Within r2SCAN meta-GGA, triclinic La<sub>4</sub>CoSi (P-1, triclinic) is found to have a mean atomic volume of 29.4 A^3/atom.

LaTc2Al2B (P4/mmm) was studied in r2SCAN meta-GGA, where its mean atomic volume equals 17.4 A^3/atom.

Within r2SCAN meta-GGA, hexagonal CaAg<sub>2</sub>Ga<sub>3</sub> (P6/mmm, hexagonal) is found to have a mean atomic volume of 19.1 A^3/atom.

Ba8AgAu4 (C2/m) was studied in r2SCAN meta-GGA, where its mean atomic volume equals 42.4 A^3/atom.

Within r2SCAN meta-GGA, orthorhombic SrIr<sub>2</sub>Zn<sub>5</sub> (Immm, orthorhombic) is found to have a mean atomic volume of 19.1 A^3/atom.

Within r2SCAN+rVV10, SnTeS4 (C2/m) is found to have a mean atomic volume of 24.0 A^3/atom.

CaIrPdSi2 (I-4m2) was studied in r2SCAN meta-GGA, where its mean atomic volume equals 16.9 A^3/atom.

Mg3AgZn2 (Cmmm) was studied in r2SCAN meta-GGA, where its mean atomic volume equals 17.6 A^3/atom.

Within r2SCAN+rVV10, monoclinic Tl<sub>3</sub>Mn<sub>2</sub>PaSe<sub>6</sub> (C2/m, monoclinic) is found to have a mean atomic volume of 26.1 A^3/atom.

Within r2SCAN+rVV10, Rb2CeI6 (P21/c) is found to have a mean atomic volume of 44.6 A^3/atom.

As measured, AgNbO3 (Pbcm) has a volume of 12.15 Å³/atom (292 K, diffraction). rhombohedral AgNbO<sub>3</sub> (R-3, rhombohedral) was studied in r2SCAN meta-GGA, where its mean atomic volume equals 13.5 A^3/atom.

Within r2SCAN+U, triclinic Li<sub>2</sub>Mn<sub>5</sub>O<sub>10</sub> (P-1, triclinic) is found to have a mean atomic volume of 10.3 A^3/atom.

Within r2SCAN meta-GGA, GdCuSn (P63mc) is found to have a mean atomic volume of 21.9 A^3/atom.

Within r2SCAN meta-GGA, monoclinic YGeF<sub>7</sub> (P2<sub>1</sub>/c, monoclinic) is found to have a mean atomic volume of 13.0 A^3/atom.

monoclinic Tl<sub>3</sub>YSb<sub>2</sub>Te<sub>6</sub> (C2/m, monoclinic) was studied in r2SCAN+rVV10, where its mean atomic volume equals 33.7 A^3/atom.

Within r2SCAN+U, monoclinic Zn<sub>2</sub>Cr<sub>2</sub>O<sub>7</sub> (Cm, monoclinic) is found to have a mean atomic volume of 12.1 A^3/atom.

Cs2NaMnI6 (P-3m1) was studied in r2SCAN+U+rVV10, where its mean atomic volume equals 40.4 A^3/atom.

Within r2SCAN meta-GGA, cubic LiVRuSi (F-43m, cubic) is found to have a mean atomic volume of 12.3 A^3/atom.

Measurements on CaSb10O10S6 (C2/c) find a volume of 19.86 Å³/atom (diffraction). Within r2SCAN meta-GGA, monoclinic CaSb<sub>10</sub>O<sub>10</sub>S<sub>6</sub> (C2/c, monoclinic) is found to have a mean atomic volume of 20.6 A^3/atom.

As measured, C4O4N4Cl2 (P21/c) has a volume of 13.96 Å³/atom (150 K, diffraction). monoclinic C<sub>4</sub>O<sub>4</sub>N<sub>4</sub>Cl<sub>2</sub> (P2<sub>1</sub>/c, monoclinic) was studied in r2SCAN+rVV10, where its mean atomic volume equals 13.7 A^3/atom.

monoclinic CdGaWO<sub>5</sub> (C2/c, monoclinic) was studied in r2SCAN+U, where its mean atomic volume equals 13.3 A^3/atom.

monoclinic Sr<sub>2</sub>BiOsO<sub>6</sub> (C2/m, monoclinic) was studied in r2SCAN meta-GGA, where its mean atomic volume equals 14.5 A^3/atom.

Within r2SCAN+rVV10, orthorhombic Cs<sub>2</sub>Zn<sub>3</sub>SiAs<sub>4</sub> (C222, orthorhombic) is found to have a mean atomic volume of 25.1 A^3/atom.

Within r2SCAN+U, trigonal Rb<sub>3</sub>V<sub>3</sub>O<sub>8</sub> (P-3m1, trigonal) is found to have a mean atomic volume of 15.8 A^3/atom.

triclinic C<sub>15</sub>H<sub>12</sub>Au<sub>2</sub>Cl<sub>6</sub>N<sub>4</sub> (P-1, triclinic) was studied in r2SCAN+rVV10, where its mean atomic volume equals 13.0 A^3/atom.

Within r2SCAN meta-GGA, orthorhombic Y<sub>4</sub>NiRh<sub>3</sub> (Pmmm, orthorhombic) is found to have a mean atomic volume of 19.8 A^3/atom.

Within r2SCAN+rVV10, Ba2La4As3O2 (I4/mmm) is found to have a mean atomic volume of 27.2 A^3/atom.

Within r2SCAN meta-GGA, cubic La<sub>4</sub>MgCo (F-43m, cubic) is found to have a mean atomic volume of 29.7 A^3/atom.

As measured, Ag(VO)2(PO4)2 (P21/c) has a volume of 12.06 Å³/atom (diffraction). monoclinic Ag(VO)<sub>2</sub>(PO<sub>4</sub>)<sub>2</sub> (P2<sub>1</sub>/c, monoclinic) was studied in r2SCAN+U, where its mean atomic volume equals 12.0 A^3/atom.

orthorhombic Y<sub>2</sub>Cu<sub>2</sub>Ga<sub>3</sub> (Cmcm, orthorhombic) was studied in r2SCAN meta-GGA, where its mean atomic volume equals 18.6 A^3/atom.

tetragonal La<sub>2</sub>Rh<sub>3</sub>PdSn<sub>4</sub> (P-4m2, tetragonal) was studied in r2SCAN meta-GGA, where its mean atomic volume equals 22.1 A^3/atom.

Within r2SCAN meta-GGA, LaB2O4Br (P-1) is found to have a mean atomic volume of 14.2 A^3/atom.